DFT results

* Ba2Sn (space group Pnma): r2SCAN+rVV10, averaged at 300 K average effective mass of holes 0.39 mₑ
* CsCl-type SnTe: r2SCAN+rVV10, from the optical spectrum Drude plasma frequency 6.77 eV
* YBi2O4I (space group P4/mmm): DFT (r2SCAN) volume 18 Å3/atom [experiment: volume 18.14 Å³/atom (diffraction)]
* InSnO₂ (space group I4/mmm): DFT (r2SCAN) volume 18 Å3/atom
* Li₂CuSi (space group F4̄3m): DFT (PBEsol) heat of formation -0.3 eV per atom
* NaMgPt (space group F4̄3m): DFT (r2SCAN) heat of formation -0.2 eV per atom
* Na2CdGeO4 (space group Pc): DFT (r2SCAN) computed E_gap 2.8 eV
* Nd2Ti2O7 (space group P21): DFT (PBEsol) (remark: 4f moments left out) net spin moment 0.0 μ_B/atom